Simulation summary

compound  space group  system  functional  remark  result  observed
NbC  P-6m2  -  DFT (PBEsol)  -  bulk elastic modulus 287 GPa  NbC (Fm-3m): bulk modulus 281 GPa (powder, synchrotron X-ray diffraction in a diamond anvil cell to 38 GPa)
C14H24Si2  C2/m  pressurized to 1 GPa  AK13  -  calculated band-gap energy 5.07 eV  -
CsRbOsO4  I-4  -  RPA@r2SCAN  doubtful: it includes the strain energy of another functional's geometry  heat of formation -1.44 eV/atom  -
SrNi2Pb2  I4/mmm  -  r2SCAN meta-GGA  -  heat of formation -0.19 eV/atom  -
C9H6FNO3Te  P-1  -  HSE06+D3  -  mass density 2.276 g cm⁻³; mean NN distance 1.285 Å; lattice constant a 6.351 Å; c-axis lattice parameter 11.45 Å; ⟨dNN⟩ (Te site, 4-fold coordination) 1.892 Å  -
Sc9Al3O2  P-3m1  -  r2SCAN meta-GGA  -  N(E) within ~0.4 eV of EF 0.830 states/eV per atom  -
PbSiCSn  Pmm2  -  HSE06 hybrid DFT  doubtful: it includes the strain energy of another functional's geometry  heat of formation 0.72 eV/atom  -
HfV2N  Cmc21  -  MACE-MPA-0 (machine-learned potential)  -  isotropic shear modulus μ (Hill approximation) 77.61 GPa; E_VRH 203.6 GPa; polycrystalline Poisson's ratio ν (Hill average) 0.311; longitudinal acoustic velocity (polycrystalline average) 5.560 km s⁻¹; polycrystalline shear wave velocity 2.909 km s⁻¹; θD^el 408.7 K  -
LiBaSrO6At  F-43m  -  r2SCAN meta-GGA  -  heat of formation -1.96 eV/atom  -
AgGa4AlSe8  P-42m  -  MACE-MPA-0+D3(BJ) (machine-learned potential)  -  heat of formation -0.59 eV/atom  -
HgGaSe2  I4/mcm  pressurized to 6 GPa  GAM  -  volume 23.8 Å³ per atom  -
VWS4  C2/m  -  HSE06+D3(BJ)  -  N(E) within ~0.4 eV of EF 0.290 states/eV per atom  -
La3BiSe2  P-3m1  (0001) plane strained biaxially by +1.5%  DFT (PBEsol)  -  N(E) within ~0.2 eV of EF 0.497 states/eV per atom; energy difference ΔE with respect to the unstrained lattice 3.414 meV/atom; half-trace of the in-plane stress tensor (compression negative) 1.230 GPa  -
Sc2HfNiCu2Al3  Ima2  -  vdW-DF3-opt2  doubtful: it includes the strain energy of another functional's geometry  E − E(Amm2 ordering) -3.108 meV/atom  -
wolframite-type MnMoO4  -  -  HSE06 hybrid DFT  not the ground state  magnetization M 0.83 μ_B/atom  -
Sr2CoGe  R3m  under uniaxial strain of -1% in the [0001] direction  r2SCAN meta-GGA  -  average transverse strain 0.086 %  -
HfNbCoGe2  C2/m  +2% biaxial strain in the (001) plane  DFT (PBEsol)  -  volume 15.7 Å³ per atom  -
Co13Fe3  Amm2  -  DFT (PBEsol)  -  mass density 9.168 g cm⁻³; mean NN distance 2.442 Å; lattice constant a 6.980 Å; lattice parameter b 6.949 Å; c-axis lattice parameter 6.972 Å; ⟨dNN⟩ (Co site, 12-fold coordination) 2.461 Å  -
Mn3Cu2Mg3  Immm  -  PET-OMat-S (machine-learned potential)  -  heat of formation 0.17 eV/atom  -
LaFe2CoC  P4/mmm  -  HLE17  -  magnetization M 1.20 μ_B/atom  -
CoNi2Ge4  R-3m  -  PET-OMat-S (machine-learned potential)  -  volume 14.6 Å³ per atom  -
Ti6CdSn  Pmm2  -  r2SCAN meta-GGA  -  N(E) within ~0.2 eV of EF 0.844 states/eV per atom  -
CSe2  Pa-3  -  r2SCAN+D3(BJ)  -  conduction-band effective mass 1.82 m_0  -
C16H8Br2As2O2  P21/c  -  rVV10  doubtful: the cells may differ in a second way, such as a distortion that only some of them made, so their differences needn't come from the stated change  conduction-band effective mass 4.45 m_0  -
CaOF  C2/m  (001) plane strained biaxially by +2.4%  PBEsol+D3(BJ)-ATM  doubtful  mh* (harmonic average over directions) 7.782 m_0  -
La2CoLiC  P4/mmm  -  HSE06 hybrid DFT  -  calculated band-gap energy 0.00 eV  -
IrRh6In  P4/mmm  -  r2SCAN meta-GGA  -  volume 14.5 Å³ per atom  -
BaAg5  P6/mmm  -  PET-OMat-S (machine-learned potential)  -  volume 23.5 Å³ per atom  volume 22.42 Å³/atom (diffraction)
CuMgSe2  Cmc21  -  TM  -  N(E) within ~0.2 eV of EF 0.351 states/eV per atom  -
ReO3-type FeF3  Pm-3m  ↑↑↓↓ spin order  HSE06 hybrid DFT  -  magnetization M 0.00 μ_B/atom  -
In2B2Al3As7  R3m  under biaxial strain of -3% in the (0001) plane, other dimensions fixed  DFT (PBEsol)  -  energy difference ΔE with respect to the unstrained lattice 21.54 meV/atom; half-trace of the in-plane stress tensor (compression negative) -5.598 GPa  -
CuAuAgSn2  P3m1  -  WC  -  N(E) within ~0.2 eV of EF 0.425 states/eV per atom  -